{"formula": "IrNi4Ag", "sg": "P3m1", "xc": "r2SCAN", "density of electronic states g(E) within roughly 0.2 eV on either side of the Fermi level [states/eV per atom]": 0.880, "spin polarization around the Fermi energy [%]": -53.66, "isotropic shear modulus μ (Hill approximation) [GPa]": 69.83, "Young's modulus (Voigt–Reuss–Hill average) [GPa]": 186.6, "C11 [GPa]": 329.6, "C12 [GPa]": 159.4}
{"formula": "Ca2FeIr4Ge3", "sg": "P-4m2", "xc": "v2-sregTM", "density of electronic states g(E) within roughly 0.2 eV on either side of the Fermi level [states/eV per atom]": 0.547, "spin polarization around the Fermi energy [%]": -29.89, "largest atomic spin magnetic moment [Bohr magnetons]": 2.856}
{"formula": "Rb3NiH6", "sg": "Fm-3m", "xc": "AM05", "Poisson's ratio (Voigt–Reuss–Hill average)": 0.259, "longitudinal wave velocity of the polycrystalline aggregate [km s⁻¹]": 3.281, "shear sound speed (polycrystalline) [km s⁻¹]": 1.870, "Debye temperature from elastic wave velocities [K]": 243.6}
{"formula": "ordered Hf0.5Zr0.5O2", "sg": "I41/a", "case": "+1% biaxial strain in the (001) plane", "xc": "HSE06@PBE", "calculated E_g^dir [eV]": 6.199}
{"formula": "Ba2ScFeO6", "sg": "P4/mmm", "case": "spins parallel", "xc": "PBEsol", "largest atomic spin magnetic moment [Bohr magnetons]": 2.420, "density of electronic states g(E) within roughly 0.4 eV on either side of the Fermi level [states/eV per atom]": 0.401, "spin polarization around the Fermi energy [%]": -9.52}
{"formula": "Cu8Ga", "sg": "I4/mmm", "xc": "r2SCAN", "ΔH_f [eV per atom]": -0.04}
{"formula": "Cd2ZnS2Se", "sg": "P3m1", "case": "at 4.5 GPa", "xc": "GW (G0W0 from LDA)", "calculated electronic band gap [eV]": 1.21}
{"formula": "Hf4MoGa", "sg": "P4/mcc", "xc": "PBEsol", "lowest zone-center optical phonon frequency (negative if imaginary) [cm⁻¹]": 36.29}
{"formula": "Co2AlSi", "sg": "Fm-3m", "case": "spins alternating (111) planes", "xc": "PBEsol", "total magnetic moment per atom [Bohr magnetons per atom]": 0.00}
{"formula": "HfSnSe2Te2", "sg": "Pm", "case": "-1% biaxial strain in the (001) plane", "xc": "r2SCAN+D3(BJ)", "density of electronic states g(E) within roughly 0.4 eV on either side of the Fermi level [states/eV per atom]": 0.250, "energy relative to the unstrained structure [meV per atom]": 1.864, "⟨σ_∥⟩ (tension positive) [GPa]": -1.085}
{"formula": "FeCo2Sn", "sg": "P4/mmm", "xc": "SevenNet-0 (machine-learned potential)", "remark": "doubtful: it relaxed to a cell whose proportions differ from the given one's by over 8%", "ΔH_f [eV per atom]": 0.01}
{"formula": "Zr8SiC3", "sg": "R-3m", "xc": "SevenNet-l3i5 (machine-learned potential)", "K_0 [GPa]": 101}
{"formula": "NbAlCo2", "sg": "Amm2", "case": "on the lattice of NbIrCo2", "xc": "r2SCAN-L", "calculated electronic band gap [eV]": 0.00}
{"formula": "Ir3Mg4", "sg": "R-3m", "xc": "LDA", "density of electronic states g(E) within roughly 0.2 eV on either side of the Fermi level [states/eV per atom]": 0.812}
{"formula": "MgCd5S5Se", "sg": "P3m1", "xc": "HSE06", "remark": "doubtful: it includes the strain energy of another functional's geometry", "ΔH_f [eV per atom]": -0.87}
{"formula": "La3Mg4Y", "sg": "P4/mmm", "xc": "r2SCAN", "isotropic shear modulus μ (Hill approximation) [GPa]": 21.37, "Young's modulus (Voigt–Reuss–Hill average) [GPa]": 53.37, "C11 [GPa]": 46.79, "C12 [GPa]": 31.00, "C13 [GPa]": 28.99, "C33 [GPa]": 47.25}
{"formula": "LiHS", "sg": "Pmc21", "xc": "PBEsol", "mean atomic volume [Å³ per atom]": 15.2, "experiment": "volume 15.81 Å³/atom (diffraction)"}
{"formula": "MnCrAl6", "sg": "P4/mmm", "xc": "PBEsol", "calculated electronic band gap [eV]": 0.00}
{"formula": "SiSb4Te7", "sg": "P-3m1", "case": "+2.4% biaxial strain in the (0001) plane, other dimensions held", "xc": "HSE12s", "calculated E_g^dir [eV]": 0.549}
{"formula": "Na2ThP2", "sg": "P-3m1", "xc": "r2SCAN", "remark": "doubtful", "hole eff. mass (directional harmonic avg.) [m₀]": 1.165}
{"formula": "RbMgLiTe2", "sg": "I-4m2", "xc": "r2SCAN", "hole eff. mass (directional harmonic avg.) [m₀]": 0.820}
{"formula": "V5RhSi2", "sg": "P-4m2", "xc": "LDA", "remark": "doubtful: it includes the strain energy of another functional's geometry", "ΔH_f [eV per atom]": -0.62}
{"formula": "BeZnPb2As4", "sg": "Fmm2", "xc": "PBEsol", "mean atomic volume [Å³ per atom]": 24.7}
{"formula": "In2SnS", "sg": "Cm", "xc": "HSE06", "calculated electronic band gap [eV]": 0.00}